First-principles data

According to r²SCAN, CuF₆Si (P1̄) has a volume per atom of 10.8 Å^3/atom. At the mBEEF level, Mn₃Ti₂V₆Zr (Immm) shows a volume per atom of 13.6 Å^3/atom. According to r²SCAN+SOC, BaGeNi (Pnma) has a volume per atom of 25.2 Å^3/atom. As measured, it has a volume of 25.03 Å³/atom (293 K, diffraction). At the EAM (force field) level, Ta₅Ti (P2₁/m) shows a volume per atom of 17.9 Å^3/atom. According to GGA-PBEsol, Co₄CuGa₅ (P4/mmm) has a volume per atom of 11.8 Å^3/atom. According to SevenNet-l3i5 (machine-learned potential), Al₂CuNiRh₂ (Fmm2) has a volume per atom of 15.7 Å^3/atom. At the MACE-MPA-0 (machine-learned potential) level, Au₆La₅Sr (Cmmm) shows a volume per atom of 27.2 Å^3/atom. According to GGA-PBEsol, K2AgAuS2 (C2/m) has a volume per atom of 26.2 Å^3/atom. According to r²SCAN+rVV10, Co₂PdSi₂ (P4/mbm) has a volume per atom of 11.4 Å^3/atom. At the GGA-PBEsol level, In₃NiSn₂Y₃ (P6̄2m) shows a volume per atom of 23.0 Å^3/atom. At the r²SCAN level, LiCu2TaS4 (P-42m) shows a volume per atom of 23.0 Å^3/atom. At the GGA-PBEsol level, AsSc₃Se (P2₁/m) shows a volume per atom of 21.0 Å^3/atom. At the r²SCAN+rVV10 level, Ti3MoCo2Si3 (Amm2) shows a volume per atom of 13.4 Å^3/atom. At the r²SCAN level, HfNi₆Sb (P4/mmm) shows a volume per atom of 12.6 Å^3/atom. At the r²SCAN level, HfRu₃Sc₂ (P4/mmm) shows a volume per atom of 16.5 Å^3/atom. At the r²SCAN level, Al₄OsRu (Pmc2₁) shows a volume per atom of 13.9 Å^3/atom.